Simulation summary

Formula, Space group, Case, Theory, Remark, Result, lab value
Ni2CuIn, P4/mmm, -, PET-OMat-S (machine-learned potential), -, formation energy per atom -0.07 eV per atom, -
ZnN2F2, C2/m, at 0.5 GPa, rVV10, -, volume change -2.295 %, -
V3Al, Pm-3n, -0.75% uniaxial strain along [110], MACE-MPA-0 (machine-learned potential), -, strain energy per atom 0.005 meV atom⁻¹; tension-positive uniaxial stress -0.272 GPa, -
CdZn2STe2, I-4m2, -, DFT-PBEsol, -, theoretical E_g^dir 0.766 eV, -
Ti4ZnInC2, P-6m2, -, PET-OMAD-S (machine-learned potential), without LO-TO splitting, ω_max(Γ) 656 cm⁻¹, -
α-PbO2-type MgH2, -, started as Pca21, DFT (r2SCAN), -, bulk modulus B_0 52 GPa, bulk modulus = 44 GPa (295 K)
MgHgS2, C2/m, -, DFT-PBEsol, without LO-TO splitting, ω_max(Γ) 353 cm⁻¹, -
Zn8Te7S, P3m1, -, DFT (r2SCAN), -, mass density 5.498 g cm⁻³; avg. NN distance r_NN 2.549 Å; a-axis length 8.503 Å; unit-cell edge length c 6.987 Å; average distance from S to its 4 nearest neighbors 2.401 Å; average distance from Te to its 4 nearest neighbors 2.642 Å, -